Computed values

| Compound | Space group | System | experimental value | Method | Remark | Mean atomic volume [Å³ per atom] |
|---|---|---|---|---|---|---|
| ZnCoO₂ | P3m1 | (0001)-plane biaxial strain: -2% | - | rigid-ion Morse (force field) | not the ground state | 11.6 |
| Zr₂ThO₆ | C2/m | - | - | DFT-PBEsol | - | 14.4 |
| Ti₃SrBa₂O₉ | P4mm | - | - | DFT-PBEsol | - | 12.4 |
| NaLiAu2Se2 | P4mm | - | - | DFT (LDA) | - | 19.0 |
| ordered Hf₀.₂₅Zr₀.₇₅O₂ | Pmm2 | (100)-plane biaxial strain: -2% | - | DFT-PBEsol | - | 10.8 |
| Mg4SnGe | P4/mmm | - | - | SevenNet-l3i5 (machine-learned potential) | - | 24.2 |
| BaK₂GeO₄ | I4̄ | at a pressure of 3 GPa | - | PET-OMat-S (machine-learned potential) | - | 18.9 |
| CaPbTi2O6 | P4/mmm | - | - | LAK | - | 12.1 |
| PtCo₂Fe | Pmm2 | uniaxial strain ∥ [010]: +2.4% | - | PET-OMat-S (machine-learned potential) | - | 12.6 |
| GeSc₂SeTe₃ | Imm2 | uniaxial strain ∥ [010]: +1.6% | - | DFT-PBEsol | - | 27.0 |
| ordered In₀.₅Ga₀.₅S₀.₅Te₀.₅ | Pm | (001)-plane biaxial strain: +2.4% | - | AM05 | - | 30.5 |
| Zn₄SbB₃O₁₀ | Cm | uniaxial strain ∥ [100]: +2% | - | DFT-PBE | - | 12.1 |
| Cd2ZnS2Se | Imm2 | -1.2% uniaxial strain along [010] | - | Stillinger-Weber (force field) | - | 24.0 |
| TiSnSr₂O₆ | Fm3̄m | uniaxial strain ∥ [110]: +1.2% | - | DFT-PBEsol | - | 12.7 |
| CeMg2Si2-type Pd₂BaAs₂ | - | - | - | SevenNet-l3i5 (machine-learned potential) | - | 23.3 |
| alpha-titanium | P6₃/mmc | (101̄0)-plane biaxial strain: -0.8% | unstrained Ti (P63/mmc): volume 17.66 Å³/atom (diffraction) | DFT (LDA) | - | 16.0 |
| ZnCd₂Se₃ | P3m1 | (112̄0)-plane biaxial strain: -0.75% | - | DFT-PBEsol | - | 26.1 |
| ordered PbS₀.₅Te₀.₅ | Pm | - | - | MACE-MPA-0 (machine-learned potential) | - | 33.3 |
| SrSnO3 | Imma | - | SrSnO3 (Pnma): volume 13.13 Å³/atom (diffraction) | rigid-ion Morse (force field) | - | 13.4 |
| ordered Ga₀.₅Al₀.₅P | R3m | - | - | DFT (LDA) | - | 19.9 |
| Ni₃PtSi₄ | Pm | (001)-plane biaxial strain: -0.8% | - | DFT-PBEsol | - | 12.5 |
| PbSiCSn | R3m | - | - | DFT (LDA) | - | 20.1 |
| RhPbAs₂ | R3m | at a pressure of 4 GPa | - | DFT-PBE | doubtful: it relaxed to a cell whose proportions differ from the given one's by over 8% | 25.6 |
| ordered Zr₀.₂₅Ti₀.₇₅O₂ | Pm | - | - | DFT-PBEsol | - | 17.5 |
| ordered InP₀.₂₅As₀.₅Sb₀.₂₅ | R3m | - | - | PET-MAD-S 1.6 (machine-learned potential) | - | 29.2 |
| rock-salt strontium monoselenide | - | at a pressure of 1 GPa | SrSe (Fm-3m) at ambient pressure: volume 30.23 Å³/atom (diffraction) | optB88-vdW | - | 30.2 |
| AgAsSe₂ | R3̄m | at a pressure of 2 GPa | AgAsSe2 (R-3m) at ambient pressure: volume 22.54 Å³/atom (diffraction) | r²SCAN+D3(BJ) | - | 20.5 |
| ordered CsPbCl₁.₅Br₁.₅ | Cm | - | - | PET-OMAD-S+D3(BJ) (machine-learned potential) | - | 36.8 |
| LuAlO₃ (lutetium orthoaluminate) | Cm | - | - | MACE-MPA-0 (machine-learned potential) | - | 12.0 |
| Ba2ZnAsBi | Ima2 | - | - | MACE-MPA-0 (machine-learned potential) | - | 35.0 |
| NbWO5 | I4mm | - | - | PET-OMAD-S (machine-learned potential) | - | 18.3 |
| Pb₄FeMn | I422 | - | - | DFT-PBEsol | - | 21.8 |